Task: estimate the rev-vdW-DF2 result for W2Ti2S7Se in #8.
Answer: formation energy -1.12 eV per atom

Q: What does PBE give for FeNi3B4 in #6 (remark: doubtful: it includes the strain energy of another functional's geometry)?
A: The formation energy is -0.27 eV per atom.

Task: estimate the vdW-DF-C09 result for LuKTe2 in #140 (remark: doubtful: it includes the strain energy of another functional's geometry).
Answer: formation energy -1.19 eV per atom

Q: What does PBE+U give for MnSb2FeO6 in C2/c?
A: The formation energy is -1.71 eV per atom.

Task: estimate the PBE result for Li2Ag in #191.
Answer: formation energy -0.18 eV per atom

Q: What does PBE+U give for K2TlCrF6 in #225?
A: The formation energy is -2.86 eV per atom.

Task: estimate the r2SCAN result for WHfO4 in Cmmm (remark: doubtful: it includes the strain energy of another functional's geometry).
Answer: formation energy -2.74 eV per atom

Q: What does SevenNet-0 (machine-learned potential) give for K5LiF6 in #164?
A: The formation energy is -2.67 eV per atom.

Task: estimate the PBEsol+D3 result for CdInAlO4 in #160 (remark: doubtful: it includes the strain energy of another functional's geometry).
Answer: formation energy -2.14 eV per atom

Q: What does rev-vdW-DF2 give for Tl2Te5 in #87?
A: The formation energy is -0.02 eV per atom.

Q: What does r2SCAN give for wurtzite Si0.5Ge0.5 (initial structure: wurtzite) (remark: doubtful: it includes the strain energy of another functional's geometry)?
A: The formation energy is 0.04 eV per atom.

Q: What does PW91 give for Pb2YBiO6 in #123 (remark: doubtful: it includes the strain energy of another functional's geometry)?
A: The formation energy is -1.48 eV per atom.

Q: What does PBEsol give for zinc-blende cadmium sulfide in #216?
A: The formation energy is -0.62 eV per atom.
As measured, it has a formation enthalpy of -147.6 kJ/mol, or -0.7651 eV/atom (powder, 298 K, oxide melt drop solution calorimetry).

Q: What does PET-OMat-S (machine-learned potential) give for MgCu3S4 in #99 (remark: doubtful: it includes the strain energy of another functional's geometry)?
A: The formation energy is -0.22 eV per atom.

Q: What does PBE give for In2GaAlO4 in #164?
A: The formation energy is -1.77 eV per atom.

Task: estimate the PBEsol result for Cu3SSe2 in #63 (remark: doubtful: it includes the strain energy of another functional's geometry).
Answer: formation energy -0.17 eV per atom